Calculated properties

compound  space group  case  functional  result  expt.
NaPCO  R3m  -  PBE0@PBE  calculated Eg (direct) 4.919 eV  -
aluminum  Fm-3m, cubic  +1.5% (001) biaxial strain  PBE+D4  density of states within about 0.2 eV of the Fermi energy 0.386 states/eV per atom; average Fermi velocity 14.89 10⁵ m/s; directionally averaged bare plasma frequency 12.46 eV; free-carrier plasma energy in the ab plane 12.54 eV; ħω_p,c 12.28 eV; (ρλ)_avg over directions 5.044 10⁻¹⁶ Ω m²  unstrained Al (Fm-3m): plasma energy = 15 eV, plasma energy = 14.98 eV, product of resistivity and mean free path = 7.6 10⁻¹⁶ Ω m² (single crystal, by Fuchs' model, residual resistivity against thickness)